First-principles data

HSE06 run on Si1 Zn2 (space group P-3m1, No. 164) finished: calculated band-gap energy = 0.00 eV
HSE06 run on Cd1 Mg1 Pb1 Sn1 Te4 (space group P2/m, No. 10) finished: calculated band-gap energy = 0.00 eV
HSE06 run on Al4 Mo1 (space group R-3m, No. 166) finished: calculated band-gap energy = 0.00 eV
ωB97X run on ordered GaP0.25As0.75 (space group I-42m, No. 121) finished: calculated band-gap energy = 5.69 eV; vs expt.: GaP0.25As0.75 (alloy, F-43m): band gap = 1.72 eV (film, photoluminescence)
PBEsol+DMFT run on Ga1 Mn2 Si1 (space group Immm, No. 71) finished: calculated band-gap energy = 0.00 eV
HSE06 run on Al2 Pd1 (space group Fm-3m, No. 225), +2.25% shear strain between [110] and [001] finished: calculated band-gap energy = 0.00 eV
PBEsol run on Bi1 Ga2 O8 Sb1 (space group Cmmm, No. 65) finished: calculated band-gap energy = 0.00 eV
HSE06 run on orthorhombic perovskite potassium metaniobate finished: calculated band-gap energy = 3.43 eV